Calculated properties

crystal; space group; theory; remark; enthalpy of formation [eV per atom]; expt.
PtFe; Pm-3m; r2SCAN; "not the ground state; doubtful: it includes the strain energy of another functional's geometry"; -0.2; PtFe (P4/mmm): formation enthalpy -46 kJ/mol (high-temperature direct synthesis calorimetry)
In6WO12; R-3; PBEsol; -; -1.8; -
SiGe2Sb4; P21/m; MACE-MPA-0 (machine-learned potential); doubtful: it relaxed to a cell whose proportions differ from the given one's by over 8%; 0.3; -
B2 PbSe; -; r2SCAN; doubtful: it includes the strain energy of another functional's geometry; -0.4; PbSe (Fm-3m): formation enthalpy -102.9 kJ/mol (298 K)
ordered In0.5Ga0.5S0.125Se0.875; P3m1; r²SCAN+D4; doubtful: it includes the strain energy of another functional's geometry; -0.7; -
Al3As2Sb; Cm; PBEsol; -; -0.3; -
Sr3Ir2MnO9; P63mc; PBE+U; -; -2.1; -
Re4S5SeTe2; P3m1; rev-vdW-DF2; -; -0.2; -
CaAl2Si2; P4mm; PBEsol; -; -0.1; -
PbMgSeTe; R3m; vdW-DF; -; -0.8; -
CaPbTe2; P4/mmm; PET-OMAD-S (machine-learned potential); -; -1.0; -
NbSiC2; P63mc; r²SCAN+rVV10+SOC; -; 0.0; -
Ti3C2Si; P63/mmc; SCAN; doubtful: it includes the strain energy of another functional's geometry; -1.0; -
ordered Hf0.75Ti0.25O2; Amm2; LDA; doubtful: it includes the strain energy of another functional's geometry; -3.7; -
Ni3Os; I4/mmm; PBE; -; 0.1; -
NaAu5; P6/mmm; r2SCAN; -; -0.2; -